BiTeI (P3m1), 2D form, thickness of 2 layers by r2SCAN+D3(BJ) (remark: doubtful) → electron affinity (EA) 4.71 eV
matlockite-type BaFCl by DFT-LDA → average volume per atom 21.8 Å^3/atom; vs observed: volume 23.25 Å³/atom (diffraction)
InGa2As3 (11-20) surface (P3m1), slab thickness = 8.2 Å by PET-OMat-S (machine-learned potential) → surface formation energy 0.46 J/m2
L12-ordered AgAu3 by PET-OMat-S (machine-learned potential) → B_0 122 GPa